Calculated properties

According to mBJ, ScSn2BiO6 in P4/mmm has a theoretical band gap of 0.0 eV. At the WC level, ZrHfO4 in P-4m2 (under biaxial strain of +2% in the (001) plane) shows a theoretical band gap of 3.8 eV. According to r2SCAN meta-GGA, SrSc2B2O7 in R32 has a theoretical band gap of 4.9 eV. When InSe (P63/mmc) is measured, the band gap is 1.28 eV. According to HSE06@PBE, β-InSe in P63/mmc has a theoretical band gap of 1.0 eV. According to r2SCAN meta-GGA, Ga4NAs2Sb in Pmm2 has a theoretical band gap of 0.0 eV. Measurements on unstrained HfO2 (monoclinic, P21/c) find a band gap of 5.7 eV. At the GW (G0W0 from PBE) level, HfO2 in P42/nmc (-3% biaxial strain in the (001) plane, other dimensions held) shows a theoretical band gap of 6.2 eV. When unstrained BaO (Fm-3m) is measured, the band gap is 3.9 eV. According to HSE06@PBE, NiAs-type BaO in P63/mmc (-1.6% uniaxial strain along [1-100]) has a theoretical band gap of 4.0 eV. At the GFN1-xTB (tight binding) level, Si4CGe3 in Amm2 (-3% uniaxial strain along [100]) shows a theoretical band gap of 0.0 eV.